compound  symmetry  system  theory  result  experimental value
FeSi-type cobalt monogermanide  -  -  GGA-PBEsol  shear modulus (Hill average) 88.13 GPa; Young's modulus (Hill average) 228.6 GPa; elastic constant C11 290.1 GPa; elastic constant C12 136.5 GPa; elastic constant C44 96.62 GPa  -
Sc2Se2Te  R3m  -  PBE+D3(BJ)  lowest optical phonon at the zone centre (negative if imaginary) 63.00 cm⁻¹  -
Cd2SSe  R-3m  -  PET-MAD-S 1.6 (machine-learned potential)  formation energy -0.7 eV/atom  -
ScNbMo2Fe2  Imm2  +0.5% uniaxial strain along [010]  GGA-PBEsol  density of states within about 0.2 eV of the Fermi level 1.056 states/eV per atom; energy relative to the unstrained cell 0.191 meV/atom; uniaxial stress, positive in tension 1.224 GPa  -
ZrTa6C7  R-3m  -2% uniaxial strain along [0001]  PET-OMAD-S (machine-learned potential)  volume 11 Å³/atom  -
Zr3Ti2N5  I4/mmm  -  GGA-PBE  formation energy -1.9 eV/atom  -
MgSiO3  C2/m  +2.25% uniaxial strain along [010]  SevenNet-0 (machine-learned potential)  volume 10 Å³/atom  unstrained MgSiO3 (Pbca): volume = 10.39 Å³/atom (diffraction)
MgHgS2  P-4m2  on the lattice of CdHgS2  PET-OMat-S (machine-learned potential)  bulk modulus 39 GPa  -
zinc metasilicate  No. 155  -  GW (G₀W₀@PBE)  theoretical band gap 5.5 eV  -
VSSe  -  ultrathin sheet, strained -0.5% along both in-plane axes  PW91  magnetic moment 0.3 μB/atom  -
Mn$_3$Pt  No. 115  (001) plane strained biaxially by -1.5%  GGA-PBEsol  density of states within about 0.4 eV of the Fermi level 1.071 states/eV per atom; largest spin moment on one atom 2.533 μB; energy relative to the unstrained cell 5.624 meV/atom; mean in-plane stress, positive in tension -4.837 GPa  unstrained Mn3Pt (phase not stated): ordered moment = 3 μB (for Mn, 77 K, atomically ordered)
cuprous chromite  No. 12  -  GGA-PBEsol  formation energy -1.5 eV/atom  CuCrO2 (delafossite 3R, R-3m): formation enthalpy = -670.8 kJ/mol (powder, 298 K, third-law analysis of literature emf data with measured heat capacity)